DFT results

- FeTa2Si2 in P4/mbm, 4 GPa: r²SCAN relative change in volume ΔV/V0 -1.665 %
- TiZrO4 in C2/m, +3% uniaxial strain along [001]: rigid-ion Morse (force field) cell volume per atom 13.7 Å3/atom
- SnMgF6 in Fm-3m, cell parameters taken from MgTiF6: r²SCAN average of the 6 shortest interatomic distances from the Sn site 1.941 Å
- NbLaBa2O6 in Fm-3m: r²SCAN cell volume per atom 16.4 Å3/atom [experiment: NbLaBa2O6 (C2/m): volume 15.61 Å³/atom (300 K, diffraction)]
- PbSr5S6 in P-31m: r²SCAN mass density 4.170 g/cm^3, average distance from each atom to its closest neighbor 3.029 Å, unit-cell edge length a 7.253 Å, c 7.322 Å, average of the 6 shortest interatomic distances from the S site 3.033 Å
- SnCdMg4S6 in P2/m: r²SCAN electron effective mass 0.33 m0
- n-butane (C4H10): rVV10 cell volume per atom 7.5 Å3/atom
- Zn3Pt12Cr in P4/mmm: r2SCAN+rVV10 enthalpy of formation -0.36 eV atom⁻¹